First-principles data

crystal, symmetry, system, functional, remark, result, expt.
Ni3Sn, P63/mmc, -, DFT-PBEsol, -, average volume per atom 12.4 A^3/atom, volume = 12.89 Å³/atom (diffraction)
wurtzite InN, -, at 6 GPa, DFT-PBEsol, without LO-TO splitting, maximum zone-center phonon frequency (no LO-TO splitting) 592 cm^-1, "InN (F-43m): highest zone-centre phonon = 457 cm⁻¹ (film, Raman scattering)"